ZrNbN2 in P-6m2, +4.5% uniaxial strain along [11-20]; DFT-r2SCAN (remark: without LO-TO splitting); top zone-centre optical mode 636 cm-1
ordered Hg0.5Zn0.5S in P3m1, #156; DFT-PBE (remark: without LO-TO splitting); top zone-centre optical mode 309 cm-1
C1 N3 Ta4 in P-3m1, #164; MACE-MPA-0 (machine-learned potential) (remark: without LO-TO splitting); top zone-centre optical mode 526 cm-1
Be in P63/mmc; PET-OMAD-S (machine-learned potential) (remark: without LO-TO splitting); top zone-centre optical mode 701 cm-1
Li2 Sr1 in Fd-3m, #227; vdW-DF-cx (remark: without LO-TO splitting); top zone-centre optical mode 277 cm-1
As1 B2 N1 in P-4m2, #115, (110) in-plane biaxial strain of -0.5%; DFT-r2SCAN (remark: doubtful: the differences between the cells may be largely numerical noise or rounding; without LO-TO splitting); top zone-centre optical mode 863 cm-1
Al1 Pd3 in Pm-3m, #221; vdW-DF (remark: without LO-TO splitting); top zone-centre optical mode 212 cm-1
AlSb in F-43m, -1.2% biaxial strain in the (001) plane; DFT-PBE (remark: without LO-TO splitting); top zone-centre optical mode 310 cm-1; vs experiment: unstrained AlSb (F-43m): highest zone-centre phonon = 319 cm⁻¹ (infrared reststrahlen reflectivity)
Nb1 S4 Sc1 in I-4, #82; DFT-PBEsol (remark: without LO-TO splitting); top zone-centre optical mode 419 cm-1
Al1 Au1 Er1 in F-43m, #216; MACE-MPA-0 (machine-learned potential) (remark: without LO-TO splitting); top zone-centre optical mode 198 cm-1
La1 Na1 O6 Zr2 in Imm2, #44, (001) in-plane biaxial strain of +2.4%; DFT-PBEsol (remark: without LO-TO splitting); top zone-centre optical mode 758 cm-1
willemite-II Si3N4 in I-43d, at 8 GPa; GFN1-xTB (tight binding) (remark: without LO-TO splitting); top zone-centre optical mode 797 cm-1; vs experiment: Si3N4 (beta, P63/m) at ambient pressure: highest zone-centre phonon = 1045 cm⁻¹ (ceramic, 300 K, micro-Raman)